Simulation summary

## As1 Au3 S3 (R3c, no. 161), with the lattice vectors of Ag3AsS3
HSE06@PBE results
computed band-gap energy: 2.0 eV

## Cr1 F3 Li1 (P213, no. 198)
MACE-MPA-0 (machine-learned potential) results
mean atomic volume: 12 Å³ per atom

## Al1 Ga1 In1 N3 (Cm, no. 8), +2% [100] uniaxial strain
DFT (PBE) results
average electron effective mass: 0.15 mₑ

## rock-salt indium nitride
LAK results
computed E_g (direct): 1.301 eV
expt.: InN (P63mc): band gap 0.7 eV (300 K, direct)

## MgZn2O3 (P3m1), -1.5% biaxial strain in the (10-10) plane
DFT (PBEsol) results
mean atomic volume: 12 Å³ per atom

## In3GaN4 (Pm)
r2SCAN meta-GGA results
min. Ga–1NN distance: 1.947 Å
longest center-to-vertex distance in the Ga coordination polyhedron: 2.034 Å

## Cu (copper)
GFN1-xTB (tight binding) results
mean atomic volume: 14 Å³ per atom
expt.: volume 11.50 Å³/atom (diffraction)

## 51R-silicon carbide
DFT (PBE) results
computed band-gap energy: 2.1 eV
expt.: SiC (4H, P63mc): band gap 3.26 eV (below 5 K)